Simulation summary

According to DFT (r2SCAN), the monoclinic Pb5 Se7 Sn2(0 0 1) surface (C2/m) (9.5 Å film) has an electron affinity (EA) of 3.96 eV.

At the r2SCAN+SOC level, the tetragonal Ag1 F1 Sr1 Te1(1 0 0) surface (P4/nmm) (10.7 Å film) shows an ionisation energy of 3.37 eV.

According to r2SCAN+rVV10, the tetragonal Br5 In1 Na4(1 1 0) surface (I4/m) (13.5 Å film) has an ionisation energy of 4.32 eV.

According to BEEF-vdW, the tetragonal Pt1 Sn4(1 0 1) surface (P4/nbm) (8.5 Å film) has a vacuum work function of 4.30 eV. Measurements on Pt1 Sn4 (orthorhombic Pt1 Sn4, Ccce) find a work function of 4.7 eV (film, (010) face, photoemission secondary electron cut-off).

At the vdW-DF2 level, monoclinic Al1 Lu2 Nb1 O7 (Cm) shows a computed largest Eg near the Fermi energy of 4.135 eV and a computed occupied-unoccupied gap of 4.135 eV.

At the DFT (PBEsol) level, TiSi2C3 (Imm2) shows a θD from the mean sound velocity of 731.6 K.

At the hybrid DFT (HSE06) level, vanadium replacing selenium in tetragonal Mg1 O4 Se1 (I-4) (1 in 8) (remark: doubtful: the cells may be in different spin or electronic states, so their differences needn't come from the stated change) shows a computed largest Eg near the Fermi energy of 4.308 eV and a computed occupied-unoccupied gap of 0.977 eV.

At the r2SCAN+SOC level, a neutral nitrogen monovacancy (V_N) (site 4 of 4) in orthorhombic N7 Nb1 Ta6 (Amm2) (28-atom cell, from the pure elements) shows a defect formation energy of 5.07 eV.

At the HISS+SOC level, BeCdGe2P4 (I-4) shows a computed largest Eg near the Fermi energy of 2.067 eV and a computed occupied-unoccupied gap of 2.067 eV.

At the AM05 level, YHfGe (P4/nmm) shows an electronic density of states near the Fermi level (within about 0.4 eV) of 0.806 states/eV per atom.

According to rev-vdW-DF2, a neutral antimony monovacancy (V_Sb) (8-fold site) in tetragonal Ag1 La1 Sb2 (P4/nmm) (32-atom cell, from the pure elements) (remark: doubtful: it includes the strain energy of another functional's geometry) has a defect formation energy of 1.21 eV.

At the vdW-DF2 level, tetragonal Co5 Ir4 (I4/mmm) shows a magnetization M of 0.27 μB/atom.

According to DFT (PBEsol), indium replacing tin (In_Sn) (site 2 of 2) in monoclinic Mg1 Sn4 Te5 (C2/m) (1 in 12) has a substitution energy E_sub of 0.12 eV.

At the DFT (r2SCAN) level, a neutral Ge vacancy (site 3 of 3) in Ge3Si2 (C2/c) (50-atom cell, Ge-rich) shows a defect formation energy of 3.59 eV.

At the DFT (PBEsol) level, cobalt replacing iron (Co_Fe) in D019 Fe3Ga (1 in 18) shows an electronic density of states near the Fermi level (within about 0.4 eV) of 0.800 states/eV per atom, a degree of spin polarisation around EF of -10.40 %, a net μ_spin per cell of 37.99 Bohr magnetons and a maximum atom-resolved spin moment of 2.258 Bohr magnetons.

At the r2SCAN+D3(BJ) level, Ca substituting for Rh in Ti2Rh (I4/mmm) (20% Ca) shows an electronic density of states near the Fermi level (within about 0.4 eV) of 0.774 states/eV per atom.

According to DFT (PBEsol), Mg substituting for Zn in TaNi9Zn2 (P4/mmm) (1 in 8) has an electronic density of states near the Fermi level (within about 0.4 eV) of 0.967 states/eV per atom, a degree of spin polarisation around EF of -27.77 %, a net μ_spin per cell of 7.089 Bohr magnetons and a maximum atom-resolved spin moment of 0.411 Bohr magnetons.

At the DFT (PBEsol) level, the tetragonal Fe1 La1 Ru1 Si2(1 0 0) surface (I-4m2) (4.1 Å film) shows an electronic density of states near the Fermi level (within about 0.2 eV) of 0.733 states/eV per atom, a degree of spin polarisation around EF of -26.68 % and a maximum atom-resolved spin moment of 1.541 Bohr magnetons.

At the PBEsol+D3 level, monoclinic Cl1 La1 O2 Pb1 (P21/m) shows an enthalpy of formation of -2.46 eV atom⁻¹.

According to DFT (PBEsol), tetragonal Co1 Mg1 Sc2 (P4/mmm) has a bulk modulus K of 65 GPa.

According to BEEF-vdW, tetragonal Pt1 Ru1 (P4/nmm) has an electronic density of states near the Fermi level (within about 0.2 eV) of 0.902 states/eV per atom and a ⟨vF⟩ of 5.123 10⁵ m/s.

According to WC, tetragonal Hf3 Zn2 (P4/mmm) (remark: doubtful: it includes the strain energy of another functional's geometry) has an enthalpy of formation of -0.15 eV atom⁻¹.

At the TASK level, nickel replacing copper (Ni_Cu) in hexagonal C1 Cu1 N1 S1 (P63mc) (1 in 8) shows a net μ_spin per cell of 1 Bohr magnetons and a maximum atom-resolved spin moment of 0.760 Bohr magnetons.

According to hybrid DFT (HSE06), the (110) surface of SrY4Se5 (C2/m) (7.7 Å film) has a vacuum work function of 3.30 eV.

According to DFT (r2SCAN), orthorhombic Mg1 O6 Pd3 (Cmmm) has an a-axis length of 7.089 Å, a lattice parameter b of 9.878 Å and a lattice constant c of 3.130 Å.

At the r2SCAN+rVV10 level, the orthorhombic Cd3 S2 Te3 Zn2(1 0 0) surface (Imm2) (8.6 Å film) shows an ionisation energy of 5.38 eV.

At the hybrid DFT (HSE06) level, the hexagonal Ca3 Ge2 In3 Ni1(10-10) surface (P-62m) (6.3 Å film) shows a computed band gap of 0.00 eV.

At the optPBE-vdW level, orthorhombic C1 P1 Ru2 Y1 (Cmcm) shows a computed band gap of 0.00 eV.

At the GAM level, the rhombohedral Cu5 Rh1(10-10) surface (R32) (7.6 Å film) shows an electronic density of states near the Fermi level (within about 0.2 eV) of 0.465 states/eV per atom.

At the DFT (PBEsol) level, the (100) surface of AgCuAu2Sn2 (Immm) (7.9 Å film) (remark: doubtful) shows an electronic density of states near the Fermi level (within about 0.2 eV) of 0.280 states/eV per atom.

At the DD-PBE0 level, C substituting for S in Cu2ZnSnS4 (I-4) (1 in 16) shows a computed largest Eg near the Fermi energy of 0.411 eV and a computed occupied-unoccupied gap of 0.000 eV.

According to r2SCAN+SOC, tin replacing niobium (Sn_Nb) in tetragonal Nb1 Ta4 W5 (P4/mmm) (1 in 4) has a substitution energy E_sub of 1.47 eV.